hybrid DFT (HSE06) gives Ti2TaNbBi2 [P4mm] ((1+1) SL) an average volume per atom of 19.4 Å³ per atom.
DFT (PBEsol) gives Ba2TaNbO6 [P4/mmm] ((1+1) SL) an average volume per atom of 13.6 Å³ per atom.
Stillinger-Weber (force field) predicts that Zn4TeSSe2 [I-4] ((1+1) SL) has an average volume per atom of 23.5 Å³ per atom.
PET-OMat-S+D3(BJ) (machine-learned potential) predicts that Cs2LuScTe4 [R-3m] ((2+2) SL) has an average volume per atom of 36.0 Å³ per atom.
DFT (r2SCAN) gives CuPdAu2Ni2Sn4 [P3m1] (2 + 2 superlattice) an average volume per atom of 18.0 Å³ per atom.
EAM (force field) predicts that Ta4FeCo [I422] has an average volume per atom of 15.7 Å³ per atom.
DFT (LDA) gives AgAuP2O4 [Pm] (1 + 1 superlattice) (remark: doubtful: it relaxed to a cell whose proportions differ from the given one's by over 8%) an average volume per atom of 13.6 Å³ per atom.
DFT (r2SCAN) gives Ti2AlO [P63/mmc] an average volume per atom of 12.8 Å³ per atom.
DFT (PBEsol) gives Mo2IrCo [I4/mmm] an average volume per atom of 13.6 Å³ per atom.
Experiment gives AgBr (Fm-3m) a volume of 24.07 Å³/atom (diffraction). DFT (LDA) gives rock-salt silver bromide an average volume per atom of 22.2 Å³ per atom.
DFT (r2SCAN) predicts that CoNiIr4Si4 [P-3m1] ((2+2) SL) has an average volume per atom of 13.3 Å³ per atom.
DFT (PBEsol) gives KNaYb2Se4 [P-6m2] (1 + 1 superlattice) an average volume per atom of 25.8 Å³ per atom.